formula, symmetry, case, functional, result, measured
CaSe₂O₅, C2/c, "(001) slab, 13.4 Å film", GGA-PBEsol, calculated minimum vertical band gap 3.327 eV, -
InSnBr3, R3c, "(11-20) surface, 4.0 Å film", HISS, calculated minimum vertical band gap 3.976 eV, -
Ba₄P₂O, Cmce, "(110) slab, 16.2 Å film", vdW-DF-C09, calculated minimum vertical band gap 1.358 eV, -
BaTiO3, C2/m, "(100) surface, 12.9 Å film", HSE, calculated minimum vertical band gap 5.013 eV, "bulk BaTiO3 (P4mm): smallest direct gap = 3.05 eV (298 K, optical absorption)"
Pt₂SSe₂Te, P2₁, "2D slab, 1 layer", mTASK, calculated minimum vertical band gap 2.283 eV, -
CaZnSbH, R3̄m, -, HISS+SOC, calculated minimum vertical band gap 2.259 eV; hole effective mass mh* harmonically averaged over directions 0.175 m₀, -
Ga3AlBAs5, Imm2, "(100) surface, 3.8 Å film", HSE, calculated minimum vertical band gap 1.984 eV, -
RbTlAu₂I₄, I222, -, SCAN+rVV10, calculated minimum vertical band gap 2.803 eV, -
BaSO₄, Pnma, "(001) slab, 7.1 Å film", r²SCAN, calculated minimum vertical band gap 6.072 eV, -
Cd2SSe, I41/amd, -, HISS, calculated minimum vertical band gap 1.922 eV, -
ordered PtS₁.₂₅Te₀.₇₅, Pm, "2D slab, 1 layer", HSE06+D3(BJ), calculated minimum vertical band gap 1.492 eV, -
SnBiSbTe₄, P2/m, "2D slab, 1 layer", HSE, calculated minimum vertical band gap 1.079 eV, -
NaAsS₂, C2/c, "(100) slab, 13.2 Å film", LDA, calculated minimum vertical band gap 1.544 eV, bulk NaAsS2 (P21/c): band gap = 2.23 eV
Ge₃As₂P, C2/m, "2D slab, 1 layer", LDA, calculated minimum vertical band gap 1.583 eV, -
KHgSe, C2/m, "(001) slab, 7.2 Å film", HSE06@PBE, calculated minimum vertical band gap 1.727 eV, -
Ti2TeSe6, C2/m, "sheet, 3 layers", r²SCAN+D3(BJ), calculated minimum vertical band gap 0.252 eV, -
Rb₂ZrCl₂I₄, C2/m, "(001) slab, 19.2 Å film", sX-LDA, calculated minimum vertical band gap 2.543 eV, -
CaC₄O₄, I4₁/amd, -, HISS, calculated minimum vertical band gap 6.367 eV, -
Hf₂CN₄, P3̄m1, "(101̄1) slab, 14.2 Å film", WC, calculated minimum vertical band gap 2.677 eV, -
Cs₂RbAsF₆, Fm3̄m, "(110) slab, 13.3 Å film", HISS+SOC, calculated minimum vertical band gap 5.768 eV, -
LaInOSe₂, P4/nmm, -, r²SCAN, calculated minimum vertical band gap 1.202 eV, -
HfZrS₂Se₂, Pm, "2D slab, 2 layers", rVV10, calculated minimum vertical band gap 0.684 eV, -
Cs₂TlSb, Imm2, "(100) slab, 13.8 Å film", HISS+SOC, calculated minimum vertical band gap 0.746 eV, -
YAgSe₂, P3̄m1, "(112̄0) slab, 12.1 Å film", HISS, calculated minimum vertical band gap 2.870 eV, -
BeHgS₂, R3m, "(112̄0) slab, 3.7 Å film", HSE, calculated minimum vertical band gap 3.495 eV, -
Ca₂BN₂F, Pnma, -, HSE, calculated minimum vertical band gap 4.133 eV, -
ordered PtS₀.₇₅Se₁.₂₅, Cm, -, HSE06+D3, calculated minimum vertical band gap 0.767 eV, -
Ag₂GaBO₄, I4̄, "(100) slab, 9.7 Å film", r²SCAN+rVV10, calculated minimum vertical band gap 1.448 eV, -
CsTlO2, R-3m, "(11-20) surface, 5.3 Å film", HSE, calculated minimum vertical band gap 3.179 eV, -
NaReO4, I41/a, "(101) surface, 9.8 Å film", r²SCAN, calculated minimum vertical band gap 4.091 eV, -
Cs₃Ag₂Cl₃Br₂, I4/mmm, -, HSE, calculated minimum vertical band gap 3.891 eV, -
Li2CN2, I4/mmm, "(100) surface, 7.3 Å film", PBE0@PBE, calculated minimum vertical band gap 5.231 eV, -